First-principles data

r2SCAN0 predicts that indium(II) sulfide (InS) (C2/m) ((001) biaxial strain, ε = +1%) has a calculated band gap of 2.1 eV. In experiments on unstrained InS (orthorhombic, Pnnm), the band gap is 2.07 eV (4.2 K). HSE06@PBE predicts that rhombohedral RbGeI3 (R3m) has a calculated band gap of 1.2 eV. PBE+D3(BJ) predicts that ReMoP2Cl2 (Cm) has a calculated band gap of 0.0 eV. LDA gives chromium manganese silicide (Cr3MnSi4) (R3) ((0001) biaxial strain, ε = +1.6%) a calculated band gap of 0.0 eV. PBE gives matlockite-type BaFBr (P4/nmm) (-2.4% uniaxial strain along [110]) a calculated band gap of 4.7 eV. Experimentally, unstrained BaFBr (P4/nmm) has a band gap of 8.3 eV (excitation spectrum threshold). LDA+U gives Si2N2O (Cmc21) a calculated band gap of 5.2 eV. revPBE gives a free-standing 2D crystal of molybdenum(IV) selenide (MoSe2) (uniaxially strained in-plane by +2.4%, normal to a shortest lattice vector) a calculated band gap of 1.5 eV. WC predicts that the Fe-Ni compound Fe13Ni3 (P4/mmm) has a calculated band gap of 0.0 eV. r²SCAN predicts that a free-standing 2D crystal of niobium(IV) selenide (NbSe2) (uniaxially strained in-plane by +1%, normal to a shortest lattice vector) has a calculated band gap of 0.0 eV. LDA gives GaB3P4 (Cm) a calculated band gap of 0.4 eV. GW (G0W0 from PBE) predicts that thallium lead triiodide (TlPbI3) (Pm-3m) has a calculated band gap of 2.1 eV. Experimentally, TlPbI3 (Cmcm) has a band gap of 2.3 eV. GLLB-SC predicts that ordered Hf0.5Zr0.5S1.5Se0.5 (P3m1) (+3.6% (0001) biaxial strain, out-of-plane dimension fixed) has a calculated band gap of 1.8 eV.